Task: estimate the MN12-SX result for antifluorite Mg2Ge in Fm-3m (-1% biaxial strain in the (111) plane).
Answer: calculated direct band gap 1.139 eV
Measurements on unstrained Mg2Ge (antifluorite, Fm-3m) find a smallest direct gap of 1.64 eV (E0 transition at k = 0, tentative assignment, electroreflectance).

Task: estimate the LDA result for a 2D sheet of GeInGaTe$_{4}$ (on the lattice of GeBiGaTe4) (remark: doubtful).
Answer: work function 5.4 eV

Q: What does r2SCAN give for InYPd$_{5}$AsP in P4mm, No. 99?
A: The density ρ is 9.256 g cm⁻³, the mean nearest-neighbour (NN) spacing is 2.578 Å, the lattice constant a is 4.154 Å, the c is 8.752 Å and the mean distance between the indium site and the 12 closest atoms is 2.889 Å.

Task: estimate the HSE06 result for FeSi-type CoGe (-0.75% biaxial strain in the (111) plane).
Answer: calculated band gap 0.0 eV
When unstrained CoGe (P213) is measured, the band gap is 0 eV (metallic, no gap).

Task: estimate the optB86b-vdW result for NiAgPd$_{2}$In$_{2}$ in P3m1, No. 156 (+2% biaxial strain in the (11-20) plane).
Answer: calculated band gap 0.0 eV

Task: estimate the HSE06 result for Ru$_{2}$Ni in Cmcm, No. 63.
Answer: E$_{form}$ 0.2 eV per atom

Q: What does HSE06 give for Sc$_{4}$Te$_{3}$S$_{4}$ in C2/m, No. 12?
A: The calculated direct band gap is 1.626 eV.

Task: estimate the LDA result for NbSn2S6 in C2/m (+1.5% uniaxial strain along [001]).
Answer: calculated band gap 0.0 eV

Task: estimate the SevenNet-0 (machine-learned potential) result for MoAu3 in I4/mmm.
Answer: stiffness matrix element C44 20.31 GPa, VRH Poisson's ratio 0.461, polycrystalline longitudinal sound velocity 3.363 km/s, transverse acoustic velocity v$_{T}$ in polycrystalline form 0.903 km/s and elastic Debye temperature θ$_{D}$ 118.5 K

Task: estimate the r2SCAN result for ScGaAl$_{2}$O$_{6}$ in P-3m1, No. 164 (-3% uniaxial strain along [0001]).
Answer: volume 10 Å^3/atom

Task: estimate the r2SCAN+rVV10 result for GeSe$_{2}$ in Pa-3, No. 205.
Answer: density ρ 5.146 g cm⁻³, mean nearest-neighbour (NN) spacing 2.528 Å, lattice constant a 6.677 Å and shortest interatomic distance involving Ge 2.824 Å
Experimentally, GeSe2 (amorphous) has a density of 4.16 g/cm³ (293 K).

Q: What does SOGGA give for Cd5ZnS2Te4 in P3m1?
A: The E$_{form}$ is -0.4 eV per atom.

Task: estimate the LDA result for ScGaN2 in P-3m1.
Answer: electron effective mass m* 0.30 m_0

Task: estimate the MACE-MPA-0 (machine-learned potential) result for Ir3CuAl6 in P3m1.
Answer: G$_{VRH}$ 79.92 GPa, Young's modulus E in the Hill approximation 204.7 GPa, stiffness matrix element C11 255.9 GPa, stiffness matrix element C12 106.6 GPa, stiffness matrix element C13 90.53 GPa and stiffness matrix element C33 316.8 GPa

Q: What does vdW-DF-C09 give for Bi$_{2}$GeN$_{2}$O$_{2}$ in P-3m1, No. 164?
A: The volume is 18 Å^3/atom.

Q: What does r2SCAN give for Sc$_{4}$TaP$_{5}$ in Immm, No. 71?
A: The volume is 18 Å^3/atom.